Simulation summary

We ran r2SCAN, corrected for spin-orbit coupling on monoclinic Bi$_{3}$O$_{4}$Cl (C2/c) and found that its heat of formation is -1.19 eV/atom.
We ran r2SCAN-L on Ti2AlC MAX phase (P63/mmc) and found that its heat of formation is -0.76 eV/atom.
Measurements on NaClO3 (P213) find a formation enthalpy of -365.8 kJ/mol (298 K). We ran r2SCAN+rVV10 on cubic sodium chlorate and found that its heat of formation is -0.80 eV/atom.
When CdSiAs2 (I-42d) is measured, the formation enthalpy is -74.5 kJ/mol. When chalcopyrite CdSiAs2 (I-42d) is calculated with HSE, the heat of formation is -0.19 eV/atom.
Experiment gives CaZrO3 (Pnma) a formation enthalpy of -1766.9 kJ/mol (298 K). We ran SCAN on cubic calcium zirconate and found that its heat of formation is -3.43 eV/atom.
Measurements on HoFeO3 (Pnma) find a formation enthalpy of -2.828 eV/atom (298.15 K, solid-state electrochemical cells and DSC). When orthorhombic holmium orthoferrite is calculated with revPBE+D3, the heat of formation is -2.43 eV/atom.
We ran DFT-LDA on Na2Be4(B2O5)(BO3)2 (P1) and found that its heat of formation is -2.79 eV/atom.
When CrAs (Pnma) is calculated with r2SCAN0, the heat of formation is -0.47 eV/atom.